Computed values

compound & symmetry & case & method & remark & volume [Å³ per atom] & experiment \\
\hline
Ti2CrSi6 & C222 & - & BEEF-vdW & - & 13.3 & - \\
ordered Sn2HgS1.5Te1.5 & Pm & at p = 1 GPa & PBEsol & - & 28.0 & - \\
BaScCuS3 & Cmcm & - & PET-MAD-S 1.6 (machine-learned potential) & - & 21.4 & - \\
Cu2BiSbS2Cl4 & Amm2 & - & rev-vdW-DF2 & - & 21.5 & - \\
C20H12N4NiS8 & P-1 & at p = 2 GPa & rVV10 & - & 11.3 & C20H12N4NiS8 (P-1) at ambient pressure: volume = 13.13 Å³/atom (293 K, diffraction) \\
MnIr4CuGe2 & P4/mmm & - & PBEsol & not the ground state & 13.5 & - \\
BaSrCo4C4 & I422 & - & r²SCAN+rVV10 & - & 16.4 & - \\
CsLaGe2O6 & P4/mmm & - & r2SCAN & - & 12.0 & - \\
CaTaO2 & C2/m & - & PET-OMat-S (machine-learned potential) & - & 11.9 & - \\
YNi2Cd & P63/mmc & - & r2SCAN & - & 17.4 & - \\
HfTiNbSn & P4mm & (001)-plane biaxial strain: -0.8% & r²SCAN+SOC & - & 19.3 & - \\
YScZnIn & P-43m & - & r2SCAN & - & 22.5 & - \\
Au2CuIn4 & C2/m & at p = 1 GPa & r2SCAN & - & 20.8 & - \\
V6RuCo & Pm-3 & - & r2SCAN & - & 12.9 & - \\
ScTa2Sn4 & I4/mmm & - & r2SCAN & - & 21.7 & - \\
vanadium monoboride & I41/amd & at p = 10 GPa & PBEsol & - & 8.6 & VB (Cmcm) at ambient pressure: volume = 9.16 Å³/atom (295 K, diffraction) \\
paraelectric lithium tantalate & - & - & PBEsol & - & 10.6 & LiTaO3 (R3c): volume = 10.57 Å³/atom (293 K, diffraction) \\
Zr2FeSi2 & C2/m & -0.5% uniaxial strain along [001] & PET-OMat-S (machine-learned potential) & - & 16.1 & - \\
TiCoSi & P-62m & - & PET-OMat-S (machine-learned potential) & - & 13.0 & - \\
Sc4FeIr & P4/mmm & - & PBEsol & - & 18.9 & - \\
silicon & Ia-3 & - & Tersoff (force field) & - & 18.3 & volume = 18.26 Å³/atom (diffraction) \\
PtCu2Al3 & P-3m1 & - & LDA & - & 13.1 & - \\
ordered Hf0.8Zr0.2Mn & P4/mmm & - & PET-OMat-S (machine-learned potential) & - & 16.0 & - \\
Sr8RuRhO12 & R-3 & - & PBEsol & - & 14.5 & - \\